{"compound": "Ti2YLaO6", "space_group": "P4/mmm", "method": "GGA-PBEsol", "density of states within about 0.2 eV of the Fermi level [states/eV per atom]": 0.391}
{"compound": "BiMg5Ga2", "space_group": "I4/mmm", "system": "(001) in-plane biaxial strain of +1.6%, no out-of-plane cell relaxation", "method": "GGA-PBEsol", "density of states within about 0.2 eV of the Fermi level [states/eV per atom]": 0.422, "energy relative to the unstrained cell [meV/atom]": 3.324, "mean in-plane stress, positive in tension [GPa]": 1.524}
{"compound": "TaNbMo8", "space_group": "P4/m", "system": "+1% biaxial strain in the (100) plane", "method": "vdW-DF-C09", "density of states within about 0.2 eV of the Fermi level [states/eV per atom]": 0.519}
{"compound": "FeTaScGe2", "space_group": "C2/m", "method": "HSE03", "density of states within about 0.2 eV of the Fermi level [states/eV per atom]": 0.210}
{"compound": "Pd2AuAgSn4", "space_group": "P-3m1", "method": "SCAN", "density of states within about 0.2 eV of the Fermi level [states/eV per atom]": 0.343}
{"compound": "Mn6BGe2", "space_group": "P-62m", "method": "GGA-PBEsol", "density of states within about 0.2 eV of the Fermi level [states/eV per atom]": 0.732, "spin polarisation near the Fermi level [%]": 63.59, "largest spin moment on one atom [μB]": 2.357}
{"compound": "full-Heusler GaCo2Zr", "space_group": "Fm-3m", "system": "(001) in-plane biaxial strain of +2%, no out-of-plane cell relaxation", "method": "rMS-RPBEl", "density of states within about 0.2 eV of the Fermi level [states/eV per atom]": 0.381, "mean Fermi velocity [10⁵ m/s]": 3.755, "spin polarisation near the Fermi level [%]": 80.87, "largest spin moment on one atom [μB]": 0.752, "energy relative to the unstrained cell [meV/atom]": 12.29, "mean in-plane stress, positive in tension [GPa]": 6.813}
{"compound": "Pd3Co", "space_group": "Cmmm", "experiment": "Pd3Co (alloy, Fm-3m): ordered moment = 2 μB (for Co, neutron diffuse scattering)", "method": "PBEsol+SOC", "density of states within about 0.2 eV of the Fermi level [states/eV per atom]": 1.402, "largest spin moment on one atom [μB]": 2.045, "largest orbital moment on one atom, in size [μB]": 0.129}
{"compound": "Al3Ag3Ti2", "space_group": "Pmmm", "system": "at the lattice parameters of Ti2Zn3Al3", "method": "r²SCAN", "density of states within about 0.2 eV of the Fermi level [states/eV per atom]": 0.653}
{"compound": "Ta5W2", "space_group": "C2/m", "method": "r²SCAN+SOC", "density of states within about 0.2 eV of the Fermi level [states/eV per atom]": 0.895}
{"compound": "L12 SnPt3", "space_group": "Pm-3m", "method": "MVS", "density of states within about 0.2 eV of the Fermi level [states/eV per atom]": 0.284, "mean Fermi velocity [10⁵ m/s]": 3.249}
{"compound": "Al5NAs2Sb2", "space_group": "Cm", "system": "at 2 GPa", "method": "PBEsol+SOC", "density of states within about 0.2 eV of the Fermi level [states/eV per atom]": 0.087}
{"compound": "SbSe", "space_group": "Imm2", "system": "-3% biaxial strain parallel to (010)", "method": "TM", "density of states within about 0.2 eV of the Fermi level [states/eV per atom]": 0.090}
{"compound": "In2Fe3B2", "space_group": "Cmmm", "method": "r²SCAN", "density of states within about 0.2 eV of the Fermi level [states/eV per atom]": 0.415, "spin polarisation near the Fermi level [%]": -23.97, "largest spin moment on one atom [μB]": 2.663}
{"compound": "Cs2NbI6", "space_group": "Fm-3m", "system": "+2.4% biaxial strain in the (110) plane", "method": "SCAN+rVV10", "remark": "doubtful: a missing or small moment may come from starting with too little spin, or none", "density of states within about 0.2 eV of the Fermi level [states/eV per atom]": 1.201}
{"compound": "TaAu6Sb", "space_group": "P4/mmm", "method": "HSE12s", "density of states within about 0.2 eV of the Fermi level [states/eV per atom]": 0.578, "shear modulus (Hill average) [GPa]": 5.10, "Young's modulus (Hill average) [GPa]": 15.10, "elastic constant C11 [GPa]": 133.1, "elastic constant C12 [GPa]": 129.5, "elastic constant C13 [GPa]": 128.5}
{"compound": "MnCoIn", "space_group": "I4mm", "method": "rMS-RPBEl", "density of states within about 0.2 eV of the Fermi level [states/eV per atom]": 0.257, "mean Fermi velocity [10⁵ m/s]": 7.174, "spin polarisation near the Fermi level [%]": 45.20, "largest spin moment on one atom [μB]": 3.616}
{"compound": "VTiN2", "space_group": "R-3m", "system": "+2.4% uniaxial deformation along [11-20], cell otherwise fixed", "method": "GGA-PBEsol", "density of states within about 0.2 eV of the Fermi level [states/eV per atom]": 0.553, "mean Fermi velocity [10⁵ m/s]": 4.576, "energy relative to the unstrained cell [meV/atom]": 8.619, "uniaxial stress, positive in tension [GPa]": 12.72}
{"compound": "Pt3Ni", "space_group": "P4/mmm", "system": "-0.8% uniaxial strain along [001]", "method": "WC", "density of states within about 0.2 eV of the Fermi level [states/eV per atom]": 1.532, "mean Fermi velocity [10⁵ m/s]": 3.262, "spin polarisation near the Fermi level [%]": -13.90, "largest spin moment on one atom [μB]": 0.670}
{"compound": "MoTa3N2", "space_group": "P3m1", "system": "+3% biaxial strain parallel to (0001)", "method": "r²SCAN+SOC", "density of states within about 0.2 eV of the Fermi level [states/eV per atom]": 0.500, "energy relative to the unstrained cell [meV/atom]": 19.95, "mean in-plane stress, positive in tension [GPa]": 8.319}
{"compound": "LaMn2SiGeC", "space_group": "P4mm", "method": "HISS", "density of states within about 0.2 eV of the Fermi level [states/eV per atom]": 0.263, "spin polarisation near the Fermi level [%]": 46.31, "largest spin moment on one atom [μB]": 3.728}
{"compound": "AgPt6Sc", "space_group": "P4/mmm", "system": "+0.8% biaxial strain parallel to (001)", "method": "r²SCAN-L", "density of states within about 0.2 eV of the Fermi level [states/eV per atom]": 0.997, "energy relative to the unstrained cell [meV/atom]": 1.411, "mean in-plane stress, positive in tension [GPa]": 1.791}
{"compound": "AuPtS2", "space_group": "P2/m", "method": "r²SCAN", "density of states within about 0.2 eV of the Fermi level [states/eV per atom]": 0.207}
{"compound": "NbS", "space_group": "P-6m2", "system": "[1-100] axis strained uniaxially by +1.5%", "method": "rev-vdW-DF2", "density of states within about 0.2 eV of the Fermi level [states/eV per atom]": 0.634, "mean Fermi velocity [10⁵ m/s]": 5.475, "energy relative to the unstrained cell [meV/atom]": 2.324, "uniaxial stress, positive in tension [GPa]": 3.240}